Task: estimate the MACE-MPA-0 (machine-learned potential) result for CuAlO2 (R-3m).
Answer: volume 10 Å³ per atom
Experiment gives it a volume of 10.04 Å³/atom (diffraction).

Task: estimate the DFT (PBE) result for rutile zinc fluoride.
Answer: volume 12 Å³ per atom
Experimentally, ZnF2 (P42/mnm) has a volume of 11.56 Å³/atom (293 K, diffraction).

Q: What does DFT-LDA give for rutile vanadium dioxide (P42/mnm, no. 136) (+1% axial strain in the [001] direction)?
A: The total magnetic moment per atom is 0.3 μB per atom.

Q: What does RPBE give for manganese sulfide (R-3m, no. 166)?
A: The total magnetic moment per atom is 0.0 μB per atom.

Q: What does r2SCAN meta-GGA give for rock-salt ZnS (Fm-3m) (remark: doubtful: it includes the strain energy of another functional's geometry)?
A: The total-energy difference E − E_P3m1 is 293.3 meV per atom.

Task: estimate the PET-OMat-S (machine-learned potential) result for As2Ga2InSb (Imm2, no. 44).
Answer: volume 28 Å³ per atom

Q: What does PET-OMat-S (machine-learned potential) give for AlInNSb (P3m1, no. 156) (-1% axial strain in the [0001] direction)?
A: The lowest q = 0 optical phonon frequency ν_opt (minus sign if imaginary) is 58.72 1/cm.

Task: estimate the SevenNet-l3i5 (machine-learned potential) result for rock-salt indium nitride (Fm-3m, no. 225) (remark: without LO-TO splitting).
Answer: maximum zone-center phonon frequency (no LO-TO splitting) 263 1/cm
In the lab, InN (F-43m) shows a highest zone-centre phonon of 457 cm⁻¹ (film, Raman scattering).

Task: estimate the HSE06@PBE result for boron nitride (P-6m2, no. 187) (-0.5% axial strain in the [11-20] direction).
Answer: calculated direct gap Eg,dir 5.846 eV
In experiments on BN (hexagonal (layered), P63/mmc), the smallest direct gap is 6.42 eV (film, 300 K, photocurrent excitation spectroscopy).

Task: estimate the DFT (PBEsol) result for ClK4P (R-3m, no. 166) (remark: doubtful).
Answer: electronic DOS in a window of about ±0.2 eV centered on the Fermi energy 0.117 states/eV per atom

Task: estimate the HSE06 hybrid DFT result for BiFe2O6Ti (R3, no. 146) (remark: not the ground state).
Answer: largest on-site spin moment 3.966 Bohr magnetons

Q: What does DFT (PBEsol) give for Al3As5Ga3N (Pm, no. 6)?
A: The min. Al–1NN distance is 1.922 Å and the maximum first-shell bond length around aluminum is 2.422 Å.

Task: estimate the LDA (VWN) result for STaTe (R3m, no. 160).
Answer: electronic DOS in a window of about ±0.2 eV centered on the Fermi energy 0.980 states/eV per atom and Fermi velocity averaged over the Fermi surface 2.188 10⁵ m/s

Q: What does DFT (PBEsol) give for BC2Ge2 (I4/mmm, no. 139)?
A: The electronic DOS in a window of about ±0.2 eV centered on the Fermi energy is 0.148 states/eV per atom.

Task: estimate the r2SCAN+rVV10 result for SnTe (Fm-3m) (on the lattice of GeTe) (remark: doubtful).
Answer: electronic DOS in a window of about ±0.2 eV centered on the Fermi energy 0.138 states/eV per atom

Task: estimate the r2SCAN meta-GGA result for magnesium sulfide (P63mc, no. 186).
Answer: volume 23 Å³ per atom
Measurements on MgS (Fm-3m) find a volume of 17.61 Å³/atom (diffraction).